Calculated properties

ordered ZnSn0.25Si0.75P2 (C2)
functional: M06-SX
calculated energy gap: 2.04 eV

Rh2ZnGe (P4/mmm), (110) surface, 6.4 Å film
functional: HSE06
calculated energy gap: 0.00 eV

LuZn2 (Imma), (110) surface, 5.5 Å film
functional: HISS
calculated energy gap: 0.00 eV

PtB(10-10) slab (P-3m1), 15.9 Å slab
functional: HSE06
calculated energy gap: 0.00 eV

TaFe (Pm-3m), (110) surface, 10.7 Å film
functional: HISS
calculated energy gap: 0.00 eV

Be2MgP2(11-20) slab (P-3m1), 7.3 Å slab
functional: BLYP
calculated energy gap: 1.40 eV

PtCo2W(100) slab (I-4m2), 5.5 Å slab
functional: LDA
calculated energy gap: 0.00 eV

MgKSbBr6 (P312)
functional: r²SCAN
calculated energy gap: 3.29 eV

Li2Ba2SbBi(11-20) slab (P-6m2), 4.9 Å slab
functional: TASK
calculated energy gap: 1.84 eV

TaSnHfSe6 (R3)
functional: HSE06+D3(BJ)
calculated energy gap: 0.00 eV

TaTe2 (R3m), 2D sheet, 3-layer slab
functional: HSE06+D3(BJ)
calculated energy gap: 0.00 eV
measured: bulk TaTe2 (C2/m): band gap 0 eV (metallic, no gap)

ordered LaCuAs0.25P0.75 (Imm2)
functional: r²SCAN
calculated energy gap: 0.00 eV